Calculations on rock-salt LaS (Fm-3m) (-0.8% biaxial strain in the (001) plane) with r²SCAN yield a density of states within about 0.2 eV of the Fermi level of 0.550 states/eV per atom, a mean Fermi velocity of 7.237 10⁵ m/s, a Drude plasma energy (mean over directions) of 5.882 eV, a Drude plasma energy (in the basal plane) of 5.912 eV, a Drude plasma energy (along c) of 5.821 eV and a resistivity times mean free path, ρλ (mean over directions) of 11.16 10⁻¹⁶ Ω m².
With GGA-PBE, we obtain for YZr3B8 (P6/mmm) a density of states within about 0.4 eV of the Fermi level of 0.157 states/eV per atom and an energy of mixing from YB2 and ZrB2 in the P6/mmm structure of 9.152 meV/atom.
Calculations on L12 Pt3Zn with GGA-PBEsol yield a volume of 14.5 Å³ per atom. In experiments on it, the volume is 14.75 Å³/atom (diffraction).
Calculations on fluorite-type LaH2 (Fm-3m) (-1.5% biaxial strain in the (001) plane) with r²SCAN yield a density of states within about 0.2 eV of the Fermi level of 0.301 states/eV per atom, a mean Fermi velocity of 5.376 10⁵ m/s, a Drude plasma energy (mean over directions) of 4.009 eV, a Drude plasma energy (in the basal plane) of 4.066 eV, a Drude plasma energy (along c) of 3.892 eV and a resistivity times mean free path, ρλ (mean over directions) of 17.14 10⁻¹⁶ Ω m². When LaH2 (Fm-3m) is measured, the plasma energy is 3.88 eV (film, ellipsometry).